First-principles data

Compound & Space group & Case & Theory & Remark & Result & measured \\
\hline
CdHgTe2 & P-4m2 & -2% uniaxial strain along [100] & Stillinger-Weber (force field) & - & volume 33.6 Å³/atom & - \\
Cs2PdI6 & Fm-3m & +2% uniaxial strain along [110] & PBE & - & volume 45.8 Å³/atom & - \\
WMoSe4 & P-3m1 & - & rev-vdW-DF2 & doubtful: it includes the strain energy of another functional's geometry & formation energy -0.57 eV/atom & - \\
Zr$_{3}$Si$_{3}$N$_{8}$ & Imm2 & - & HSE06@PBE & - & calculated band gap 2.24 eV & - \\
Fe$_{2}$Ni & Cmmm & - & PBE & - & density of states within about 0.4 eV of the Fermi level 1.051 states/eV per atom; spin polarisation near the Fermi level -43.71 %; largest spin moment on one atom 2.567 μB; energy relative to the I4/mmm order 25.90 meV/atom & - \\
InSbSe$_{3}$ & - & ultrathin sheet & PBE & without LO-TO splitting & highest zone-center phonon frequency 201 cm-1 & - \\
Mg$_{3}$SSe$_{2}$ & Imm2 & - & PBE & - & density 2.849 g/cm³; mean distance to the nearest neighbour 2.511 Å; lattice constant a 4.165 Å; lattice constant b 12.50 Å; lattice constant c 5.885 Å; mean distance from the Mg site to its 4 nearest neighbours 2.552 Å & - \\
LuFe$_{2}$B$_{2}$ & I4/mmm & - & LDA (VWN) & - & net magnetic moment 0.50 μB/atom & - \\
K$_{3}$TaO$_{8}$ & I-42m & +1.5% (001) biaxial strain & HSE06@PBE & - & calculated smallest direct gap 5.772 eV & - \\
proustite (silver thioarsenite) & - & +3% axial strain along [0001] at fixed cross-section & LDA & - & hole mass (harmonic mean over directions) 0.516 m_e & - \\
cubic germanium monosulfide & Fm-3m & - & PET-OMAD-S (machine-learned potential) & - & volume 19.0 Å³/atom & GeS (Pnma): volume 20.54 Å³/atom (diffraction) \\
CrMo$_{7}$N$_{8}$ & P3m1 & - & revPBE & - & density of states within about 0.4 eV of the Fermi level 0.442 states/eV per atom & - \\
SrZrNi4P4 & C2/m & at 6 GPa & PBEsol & - & calculated band gap 0.00 eV & - \\
HfTiNb$_{2}$N$_{4}$ & Pmm2 & - & PBEsol & - & volume 10.4 Å³/atom & - \\
YErV$_{2}$O$_{8}$ & I-4 & - & MACE-MPA-0+D3(BJ) (machine-learned potential) & - & elastic constant C44 56.39 GPa; Poisson's ratio (Hill average) 0.324; longitudinal speed of sound in a polycrystal 6.315 km/s; transverse speed of sound in a polycrystal 3.224 km/s; elastic Debye temperature 469.9 K & - \\
Mg$_{2}$Pd$_{3}$O$_{8}$ & P6$_{3}$mc & sheared by +1.12% between the [1-100] and [0001] axes & PBE0@PBE & - & calculated smallest direct gap 3.213 eV & - \\
VCo2Sn & Fm-3m & - & revPBE & - & density of states within about 0.2 eV of the Fermi level 0.966 states/eV per atom; mean Fermi velocity 1.587 10⁵ m/s; spin polarisation near the Fermi level 83.84 %; largest spin moment on one atom 1.099 μB & - \\
CsNiCl3-type cesium cadmium bromide & - & - & HSE06@PBE & - & calculated smallest direct gap 4.030 eV & optical gap 4.1 eV (experimental value quoted from earlier work) \\
Zn$_{3}$SSe$_{2}$ & Cmc2$_{1}$ & -1.5% (100) biaxial strain & GLLB-SC & - & hole mass (harmonic mean over directions) 0.429 m_e & - \\
Ba2ZrRuO6 & P4/mmm & - & MACE-MPA-0 (machine-learned potential) & - & elastic constant C44 74.89 GPa; Poisson's ratio (Hill average) 0.289; longitudinal speed of sound in a polycrystal 6.373 km/s; transverse speed of sound in a polycrystal 3.471 km/s; elastic Debye temperature 472.8 K & - \\
Al$_{3}$PAs$_{2}$ & Imm2 & uniaxially strained by -1.5% along [010] & PBE & - & calculated smallest direct gap 1.638 eV & - \\
InY$_{4}$AlN$_{6}$ & P3m1 & - & PET-OMat-S (machine-learned potential) & - & bulk modulus 119 GPa & - \\
Sr$_{2}$Zr$_{2}$P$_{3}$Cl$_{3}$ & Amm2 & - & PET-OMat-S (machine-learned potential) & - & volume 25.3 Å³/atom & - \\
LuScCl$_{6}$ & R3 & - & PET-OMat-S+D3(BJ) (machine-learned potential) & - & bulk modulus 15 GPa & - \\
ordered Ge$_{0.875}$Si$_{0.125}$ & P3m1 & - & GFN1-xTB (tight binding) & - & bulk modulus 70 GPa & - \\
L10 AuCu & P4/mmm & at 3 GPa & PBE & - & density of states within about 0.2 eV of the Fermi level 0.309 states/eV per atom; Drude plasma energy (mean over directions) 8.293 eV; Drude plasma energy (in the basal plane) 8.329 eV; Drude plasma energy (along c) 8.220 eV; resistivity times mean free path, ρλ (mean over directions) 8.276 10⁻¹⁶ Ω m²; resistivity times mean free path, ρλ (in the basal plane) 7.932 10⁻¹⁶ Ω m² & - \\
PbSnCTe & R3m & +2% uniaxial strain along [11-20] & rev-vdW-DF2 & - & calculated band gap 0.00 eV & - \\
Ni$_{2}$Pd & P-3m1 & - & PBEsol & - & density of states within about 0.2 eV of the Fermi level 1.671 states/eV per atom; mean Fermi velocity 2.573 10⁵ m/s; spin polarisation near the Fermi level -76.83 %; largest spin moment on one atom 0.737 μB & - \\
Zr$_{2}$TiC & P6$_{3}$/mmc & -0.8% (0001) biaxial strain & PBEsol & - & lattice constant a 3.193 Å; lattice constant c 15.14 Å; density 6.019 g/cm³; mean distance to the nearest neighbour 2.471 Å; shortest distance from Zr to its first shell of neighbours 2.269 Å; longest distance from Zr to its first shell of neighbours 2.269 Å & - \\
InB$_{3}$N$_{4}$ & P-43m & - & PBE & - & formation energy -0.14 eV/atom & - \\
ordered Ge$_{0.875}$Si$_{0.125}$C & P3m1 & - & optB88-vdW & - & formation energy 0.68 eV/atom & - \\
BaPbOS & R3m & - & PBE & - & volume 25.1 Å³/atom & - \\